Q: What does DFT-PBEsol give for the (001) surface of Au (I4/mmm) (7.2 Å film) (remark: doubtful)?
A: The electronic density of states near the Fermi level (within about 0.2 eV) is 0.320 states/eV per atom.

Task: estimate the DFT-PBEsol result for a niobium atom occupying a molybdenum lattice site (NbMo) in MoCoSi (F-43m) (1 in 8).
Answer: substitutional energy -1.28 eV

Q: What does DFT-PBE give for AlPO4 (P21) (remark: doubtful)?
A: The nearest-neighbor distance averaged over all atoms is 1.568 Å.

Task: estimate the GFN1-xTB (tight binding) result for Ga substituting for Si (site 6 of 7) in NbSi7C8 (P3m1) (4.76% Ga).
Answer: electronic density of states near the Fermi level (within about 0.4 eV) 0.245 states/eV per atom

Q: What does rev-vdW-DF2 give for the (0 0 1) face of cotunnite-type BaCl2 (18.7 Å film)?
A: The ionization potential is 6.76 eV.

Task: estimate the DFT-PBE result for the (101) surface of CuAl2-type CrSb2 (I4/mcm) (6.5 Å film).
Answer: net magnetic moment μ 0.96 μB/atom

Experiment gives PbS0.5Se0.5 (alloy, Fm-3m) a band gap of 0.33 eV (300 K).
Task: estimate the DFT-PBEsol result for Pb2SSe (R-3m).
Answer: calculated band gap 0.35 eV

Task: estimate the DFT (LDA) result for the (11-20) face of ordered Cd0.5Hg0.5Se (P3m1) (8.7 Å film).
Answer: EA 4.79 eV

Task: estimate the DFT (LDA) result for the (0 1 0) face of PtGe2 (Pnnm) (15.5 Å film).
Answer: work function Φ 4.82 eV

Task: estimate the PW91 result for the (11-20) surface of Hg2PBr (R3m) (4.3 Å film) (remark: doubtful: it includes the strain energy of another functional's geometry).
Answer: surface energy γ 0.03 J m-2

Task: estimate the DFT-PBEsol result for NaLiY2Se4 (C2/m) (remark: without LO-TO splitting).
Answer: top zone-centre optical mode 240 cm-1

Task: estimate the HSE06@PBE result for a nanosheet of monoclinic InSe (2 layers).
Answer: ionization potential 5.83 eV

Task: estimate the DFT-PBEsol result for the (0 1 0) face of ScVGe2Si2 (Amm2) (3.6 Å film).
Answer: work function Φ 4.18 eV

Task: estimate the DFT-PBE result for the (100) surface of Au3Bi (Pmmn) (6.8 Å film).
Answer: work function Φ 4.45 eV

Q: What does DFT-PBEsol give for the (10-11) surface of Y2TeO6 (R-3) (19.5 Å film)?
A: The EA is 3.15 eV.

Q: What does PBE+D3(BJ) give for In2BiGaO6 (R3)?
A: The calculated band gap is 1.61 eV.